At the r²SCAN level, the Au-Cu-Sn compound AuCu3Sn4 in C2/m, no. 12 (-0.8% isotropic strain within the (100) plane) shows a lattice constant a of 12.59 Å, a lattice constant b of 4.187 Å, a lattice constant c of 7.197 Å, a density of 9.175 g/cm³, a mean distance to the nearest neighbour of 2.608 Å and a shortest distance from Sn to its first shell of neighbours of 2.653 Å.
At the SevenNet-0 (machine-learned potential) level, TiCs2Cl2Br4 in I4/mmm, no. 139 shows a shear modulus (Hill average) of 2.73 GPa, a Young's modulus (Hill average) of 7.44 GPa, an elastic constant C11 of 12.77 GPa, an elastic constant C12 of 5.92 GPa, an elastic constant C13 of 8.06 GPa and an elastic constant C33 of 12.30 GPa.
As measured, MgTe (P63mc) has a volume of 33.00 Å³/atom (diffraction). At the WC level, NiAs-type MgTe in P63/mmc shows a volume of 26 Å³/atom.
According to PET-OMat-S (machine-learned potential), the Fe-Ir-Pd compound Fe4IrPd3 in P4/mmm, no. 123 (remark: without LO-TO splitting) has a highest zone-center phonon of 250 cm-1.
At the PBEsol level, the Mn-Co-Tl compound MnCo2Tl3 in P4/mmm, no. 123 (remark: without LO-TO splitting) shows a highest zone-center phonon of 172 cm-1.
According to r²SCAN, the chromium iron boride CrFeB2 in Cmcm, no. 63 has a formation energy of -0.3 eV/atom.
At the HSE06+D3(BJ) level, CH7N7O4 in Pc shows a calculated band gap of 4.1 eV.
At the r²SCAN level, GaAlRh2Fe2Ti2 in P-4m2, no. 115 shows an elastic constant C33 of 380.6 GPa, an elastic constant C44 of 130.8 GPa, a Poisson's ratio (Hill average) of 0.252, a longitudinal speed of sound in a polycrystal of 6.888 km/s, a transverse speed of sound in a polycrystal of 3.968 km/s and an elastic Debye temperature of 557.6 K.
At the LDA level, Na2SeS in P63mc (-1.6% biaxial strain in the (10-10) plane) shows an energy relative to the unstrained cell of 2.286 meV/atom and a mean in-plane stress, positive in tension of -0.878 GPa.
Measurements on unstrained ZrB2 (P6/mmm) find a volume of 10.18 Å³/atom (diffraction). At the PBEsol level, AlB2-type ZrB2 in P6/mmm, no. 191 (uniaxial [0001] strain of -1%) shows a volume of 10 Å³/atom.
According to r²SCAN, Pb5S2SeTe2 in I4mm (+3% biaxial strain in the (110) plane) (remark: doubtful) has a hole mass (harmonic mean over directions) of 0.405 m_e.
According to OFR2, rock-salt NpSe has a magnetic moment of 2.1 μB/atom.
At the PBEsol level, VO2 in Pa-3 (on the lattice of SnO2) shows a density of states within about 0.4 eV of the Fermi level of 0.743 states/eV per atom, a spin polarisation near the Fermi level of 99.87 % and a largest spin moment on one atom of 1.077 μB.
According to PBEsol, the copper rhenium oxide CuReO4 in I4_1cd, no. 110 has a volume of 15 Å³/atom.
According to HSE06, the barium bismuth chloride Ba2BiCl in R-3m, no. 166 has a formation energy of -1.7 eV/atom.
According to HSEsol, Ag2In2STe3 in C2 (at 3 GPa) has a calculated band gap of 1.1 eV.